Computed values

Within r²SCAN, Br substituting for S (Br_{S}) (next to 2 Ag and 2 Pt) in Pt2AgS4 [P2/m, #10] (1 of 16 replaced) is found to have a lattice constant a of 6.322 Å, a lattice constant b of 7.239 Å, a lattice constant c of 6.806 Å, a mean distance from the doped site to its 4 nearest neighbours of 2.773 Å and a change in volume per atom of 1.940 %. Fe13Co2Ni [P4/mmm, #123] was studied in r²SCAN, where its lattice constant a equals 5.698 Å and its lattice constant c equals 5.693 Å. CmPd3 [Pm-3m, #221] was studied in GGA-PBEsol, where its lattice constant a equals 4.089 Å. SnAs [R3m] was studied in r2SCAN+D3(BJ), where its lattice constant a equals 4.050 Å, its lattice constant c equals 24.42 Å, its density equals 5.564 g/cm³, its mean distance to the nearest neighbour equals 2.633 Å and its mean spacing of the layers equals 8.139 Å. A (110) film of Ta2NbRu2Cu (about 8 Å thick) was studied in GGA-PBEsol, where its lattice constant a equals 4.275 Å, its lattice constant b equals 10.06 Å, its mean distance to the nearest neighbour equals 2.565 Å and its height between the outermost atoms equals 6.836 Å. Eu substituting for La (Eu_{La}) in delafossite LaCuO2 [R-3m, #166] (1 of 8 replaced) was studied in GGA-PBEsol, where its lattice constant a equals 3.804 Å, its lattice constant c equals 16.75 Å, its mean distance from the doped site to its 6 nearest neighbours equals 2.376 Å and its change in volume per atom equals -1.053 %. Sn4SbP2 [R-3m, #166] was studied in GGA-PBEsol, where its lattice constant a equals 4.069 Å, its lattice constant c equals 35.94 Å, its density equals 6.366 g/cm³, its mean distance to the nearest neighbour equals 2.800 Å and its shortest distance between two atoms equals 2.704 Å. Ga substituting for Cd (Ga_{Cd}) in Sr2PbO4-type cadmium stannate (1 of 8 replaced) was studied in r²SCAN, where its lattice constant a equals 5.503 Å, its lattice constant b equals 10.05 Å, its lattice constant c equals 3.203 Å, its mean distance from the doped site to its 6 nearest neighbours equals 2.176 Å and its change in volume per atom equals -0.240 %. V4Mo5 [I4/mmm, #139] was studied in r²SCAN, where its lattice constant a equals 9.207 Å, its lattice constant c equals 3.074 Å, its density equals 8.712 g/cm³, its mean distance to the nearest neighbour equals 2.644 Å and its shortest distance between two atoms equals 2.644 Å. Within r²SCAN, PbSi3C2Ge2 [Fmm2, #42] (remark: doubtful: the k-mesh, or the interpolation on it, may be too coarse) is found to have a lattice constant a of 6.461 Å and a lattice constant b of 7.879 Å. Sb substituting for Te in AgCuGa2Se2Te2 [C2] (1 in 10) was studied in r²SCAN, where its lattice constant a equals 8.382 Å, its lattice constant b equals 11.66 Å, its lattice constant c equals 5.935 Å, its mean distance from the doped site to its 4 nearest neighbours equals 2.600 Å and its change in volume per atom equals -0.093 %. CrSb3S8 [R-3m, #166] was studied in r2SCAN+rVV10, where its lattice constant a equals 7.239 Å, its lattice constant c equals 17.60 Å, its density equals 4.203 g/cm³, its mean distance to the nearest neighbour equals 2.482 Å and its mean distance from S to its 3 nearest neighbours equals 2.542 Å. Within r²SCAN, In substituting for Hg (In_{Hg}) (site 3 of 3) in Hg3ZnTe4 [R3m, #160] (1 of 12 replaced) is found to have a lattice constant a of 4.569 Å, a lattice constant c of 45.22 Å, a mean distance from the doped site to its 4 nearest neighbours of 2.845 Å and a change in volume per atom of 0.964 %. Within r²SCAN, P substituting for S (site 1 of 3) in Cd2Hg2S3Se [Pm] (1 in 12) is found to have a lattice constant a of 5.966 Å, a lattice constant b of 4.215 Å, a lattice constant c of 8.426 Å, a mean distance from the doped site to its 4 nearest neighbours of 2.481 Å and a change in volume per atom of -0.157 %. Within GGA-PBEsol, Si substituting for V in GdVO4 [I41/amd] (1 in 6) is found to have a lattice constant a of 7.165 Å, a lattice constant c of 6.278 Å, a mean distance from the doped site to its 4 nearest neighbours of 1.641 Å and a change in volume per atom of -0.835 %. Within HSE06, PbZrF6 (lead hexafluorozirconate) [Cmme, #67] is found to have a lattice constant a of 7.576 Å, a lattice constant b of 11.16 Å, a lattice constant c of 5.420 Å, a density of 5.978 g/cm³, a mean distance to the nearest neighbour of 2.133 Å and a shortest distance between two atoms of 2.031 Å. When it is measured, the density is 5.9 g/cm³. AlBAs2 [P-4m2, #115] was studied in r²SCAN, where its lattice constant a equals 3.663 Å and its lattice constant c equals 10.76 Å. Within HSE06, Ba2CuSi2O7 [P-42_1m, #113] is found to have a lattice constant a of 8.316 Å, a lattice constant c of 5.308 Å, a density of 4.581 g/cm³, a mean distance to the nearest neighbour of 1.819 Å and a mean distance from Ba to its 8 nearest neighbours of 2.815 Å. In experiments on it, a = 8.284, c = 5.313 Å (diffraction). Within r²SCAN, In substituting for Mo (In_{Mo}) in D019 MoIr3 (x_In = 25%) is found to have a lattice constant a of 5.538 Å, a lattice constant c of 4.431 Å, a mean distance from the doped site to its 12 nearest neighbours of 2.785 Å and a change in volume per atom of 1.790 %. Within r²SCAN, As substituting for O in Ca3SiO [Imma] (1 in 6) is found to have a lattice constant a of 6.813 Å, a lattice constant b of 9.652 Å, a lattice constant c of 6.829 Å, a mean distance from the doped site to its 6 nearest neighbours of 2.645 Å and a change in volume per atom of 8.232 %. YbCuPbSe3 [Cmcm, #63] was studied in r²SCAN, where its lattice constant a equals 4.005 Å, its lattice constant b equals 13.62 Å and its lattice constant c equals 10.64 Å. Hf substituting for Ti (Hf_{Ti}) in ScTiIr [P31m, #157] (1 of 9 replaced) was studied in r²SCAN, where its lattice constant a equals 6.590 Å, its lattice constant c equals 4.386 Å, its mean distance from the doped site to its 2 nearest neighbours equals 2.614 Å and its change in volume per atom equals 1.202 %. Within r²SCAN, cubic perovskite SrFeO3 [Pm-3m] is found to have a lattice constant a of 3.828 Å. Measurements on SrFeO3 (Pm-3m) find a = 3.869 Å (perovskite type). Cd substituting for Zn (Cd_{Zn}) (4-fold site) in LaZn3In [C2/m, #12] (1 of 18 replaced) was studied in GGA-PBEsol, where its lattice constant a equals 6.186 Å, its lattice constant b equals 10.80 Å, its lattice constant c equals 6.167 Å, its mean distance from the doped site to its 4 nearest neighbours equals 2.659 Å and its change in volume per atom equals 1.087 %. Within r²SCAN, AlBNP [Pmc21] is found to have a lattice constant a of 3.227 Å, a lattice constant b of 5.722 Å and a lattice constant c of 5.014 Å. S substituting for N (S_{N}) in MnCN2 (manganese carbodiimide) [R-3m, #166] (1 of 16 replaced) was studied in r²SCAN, where its lattice constant a equals 3.344 Å, its lattice constant c equals 14.49 Å, its mean distance from the doped site to its nearest neighbour equals 1.587 Å and its change in volume per atom equals 2.650 %. AgAu3Ga3 [Fmm2, #42] was studied in r²SCAN, where its lattice constant a equals 4.305 Å, its lattice constant b equals 4.308 Å, its lattice constant c equals 26.24 Å, its density equals 12.39 g/cm³, its mean distance to the nearest neighbour equals 2.812 Å and its mean distance from Ag to its 12 nearest neighbours equals 2.960 Å. Within HSE06, K substituting for Cs in Cs2SbOF5 [I4mm] (1 in 8) is found to have a lattice constant a of 6.354 Å, a lattice constant c of 10.06 Å, a mean distance from the doped site to its 12 nearest neighbours of 3.272 Å and a change in volume per atom of -1.405 %. Within r²SCAN, Be2Hf [P6/mmm, #191] is found to have a lattice constant a of 3.780 Å and a lattice constant c of 3.163 Å. Experiment gives it a = 3.787, c = 3.159 Å (AlB2 type). Within GGA-PBEsol, As substituting for Se (As_{Se}) (site 2 of 3) in La3AgSnSe7 [P6_3, #173] (1 of 14 replaced) is found to have a lattice constant a of 10.80 Å, a lattice constant c of 6.111 Å, a mean distance from the doped site to its nearest neighbour of 2.631 Å and a change in volume per atom of -1.101 %. Within r²SCAN, Sr2Ir3Rh [R-3m] is found to have a lattice constant a of 5.384 Å and a lattice constant c of 13.61 Å. Te substituting for Se (Te_{Se}) (site 1 of 3) in Ta5Se8 [C2/m, #12] (1 of 16 replaced) was studied in r²SCAN, where its lattice constant a equals 12.18 Å, its lattice constant b equals 7.387 Å, its lattice constant c equals 8.678 Å, its mean distance from the doped site to its 4 nearest neighbours equals 2.864 Å and its change in volume per atom equals 1.650 %.